Calculated properties

Ir4As4TeSe3 (R3, rhombohedral)
functional: HSE
softest optical mode frequency at q = 0 (negative if unstable): 116.6 cm^-1

HfZrIr2As2 (P-4m2, tetragonal)
functional: revPBE0
computed smallest direct gap: 1.306 eV

Ta2NbCN2 (Pm, monoclinic)
functional: AM05
formation energy from the elements: -0.9 eV per atom

aluminum niobate (AlNbO4) (Pnc2, orthorhombic), uniaxially strained by +1.6% along [100]
functional: HSE
softest optical mode frequency at q = 0 (negative if unstable): 148.3 cm^-1

K3TlBr4 (Pm-3m, cubic)
functional: PET-OMAD-S (machine-learned potential)
formation energy from the elements: -1.6 eV per atom

Ca2NiPtGa (Imm2, orthorhombic)
functional: GGA-PBEsol
remark: without LO-TO splitting
top zone-centre optical mode: 234 cm^-1

Cd3As2O8 (P-1)
functional: GGA-PBEsol
formation energy from the elements: -1.3 eV per atom
experimental value: Cd3As2O8 (phase not stated): formation enthalpy -1934.3 kJ/mol (298.15 K)

Ba3GeO5 (P-43m, cubic)
functional: GGA-PBEsol
remark: without LO-TO splitting
top zone-centre optical mode: 718 cm^-1

Mg4HfSiO8 (F-43m, cubic)
functional: PET-OMat-S (machine-learned potential)
bulk modulus B_0: 149 GPa

BaHgAsH (P4/nmm, tetragonal), biaxially strained by -1% in the (001) plane
functional: HSE03
remark: without LO-TO splitting
top zone-centre optical mode: 769 cm^-1

ordered Sn0.3Si0.7 (I-4m2, tetragonal), pressure: 0.5 GPa
functional: MS0
cell volume per atom: 24 Å^3/atom

cristobalite-type aluminum phosphate (I-4, tetragonal), biaxially strained by -2% in the (001) plane
functional: DFT-LDA
computed smallest direct gap: 5.749 eV

Cl3F (Cmc21, orthorhombic), pressure: 6 GPa
functional: DFT-LDA
cell volume per atom: 17 Å^3/atom

NiAs-type IrSn (P63/mmc)
functional: BEEF-vdW
electronic DOS in a window of about ±0.2 eV centered on the Fermi energy: 0.412 states/eV per atom
Fermi-surface average of v_F: 7.378 10⁵ m/s

CrPt2 (Immm)
functional: HSE
remark: not the ground state; doubtful; without LO-TO splitting
top zone-centre optical mode: 224 cm^-1

BaSrCa2Sn2 (Pmn21, orthorhombic)
functional: DFT-LDA
mixing energy relative to BaCaSn and SrCaSn in the Pnma structure: 3.214 meV atom⁻¹

ZrZnSi (P-6m2, hexagonal)
functional: RPA@r²SCAN
formation energy from the elements: -0.5 eV per atom

ZrPbTeSe6 (Cm, monoclinic)
functional: MACE-MPA-0 (machine-learned potential)
modulus of rigidity (Hill average): 7.25 GPa
Young's modulus E in the Hill approximation: 18.51 GPa
maximum zone-centre vibrational frequency of the computational cell: 201.3 cm^-1
Hill-averaged Poisson ratio: 0.277
longitudinal sound speed in the polycrystalline material: 2.053 km/s
transverse wave speed c_T in a polycrystalline solid: 1.141 km/s

Ni3PtAl4 (Pmmm, orthorhombic)
functional: GGA-PBEsol
Θ_D (elastic): 419.4 K

LiAuO2 (Cmcm, orthorhombic)
functional: HSE
computed E_gap: 2.6 eV

K2SnGeTe4 (Fmm2, orthorhombic)
functional: MACE-MPA-0 (machine-learned potential)
softest optical mode frequency at q = 0 (negative if unstable): 24.08 cm^-1

LiTiPtTl (F-43m, cubic)
functional: GGA-PBEsol
hole eff. mass (directional harmonic avg.): 0.911 m_0
modulus of rigidity (Hill average): 47.87 GPa
Young's modulus E in the Hill approximation: 128.1 GPa
second-order elastic constant C11: 162.3 GPa
second-order elastic constant C12: 116.2 GPa

SrCa5P3At3 (Cm, monoclinic), pressure: 6 GPa
functional: r²SCAN
remark: without LO-TO splitting
top zone-centre optical mode: 310 cm^-1

Mg2WPt3 (P4/mmm)
functional: GGA-PBEsol
ρλ perpendicular to the c-axis: 10.79 10⁻¹⁶ Ω m²
ρλ figure of merit for c-axis transport: 17.91 10⁻¹⁶ Ω m²
Hill-averaged Poisson ratio: 0.269
longitudinal sound speed in the polycrystalline material: 4.548 km/s
transverse wave speed c_T in a polycrystalline solid: 2.556 km/s
Θ_D (elastic): 341.1 K

K2NaInI4 (P2/m), +0.75% uniaxial strain along [010]
functional: mBEEF
strain energy: 0.126 meV atom⁻¹
uniaxial normal stress (compression negative): 0.146 GPa

ZrTaRu2 (P4/mmm, tetragonal)
functional: GGA-PBEsol
cell volume per atom: 16 Å^3/atom

InAlB2P4 (Pmm2, orthorhombic), pressure: 2.5 GPa
functional: DFT-LDA
cell volume per atom: 16 Å^3/atom

zinc indium selenide (ZnIn2Se4) (Fd-3m, cubic)
functional: HSE
cell volume per atom: 25 Å^3/atom
experimental value: ZnIn2Se4 (I-4): volume 26.60 Å³/atom (diffraction)

TaW2Mo (Immm, orthorhombic), pressure: 8 GPa
functional: GGA-PBEsol
electronic DOS in a window of about ±0.2 eV centered on the Fermi energy: 0.388 states/eV per atom
Fermi-surface average of v_F: 8.077 10⁵ m/s

Li4AgCl5 (R3m), on the lattice of Li4AgBr5
functional: r²SCAN
mean distance to the closest neighbouring atom: 2.537 Å
average of the 4 shortest interatomic distances from the Cl site: 2.570 Å

CoAlF6 (R-3, rhombohedral)
functional: PET-OMat-S (machine-learned potential)
modulus of rigidity (Hill average): 39.28 GPa
Young's modulus E in the Hill approximation: 85.35 GPa
second-order elastic constant C11: 80.94 GPa
second-order elastic constant C12: -18.11 GPa
second-order elastic constant C13: 26.80 GPa
second-order elastic constant C33: 105.5 GPa

Ti4AlC2S (P-6m2, hexagonal)
functional: HSE
bulk modulus B_0: 170 GPa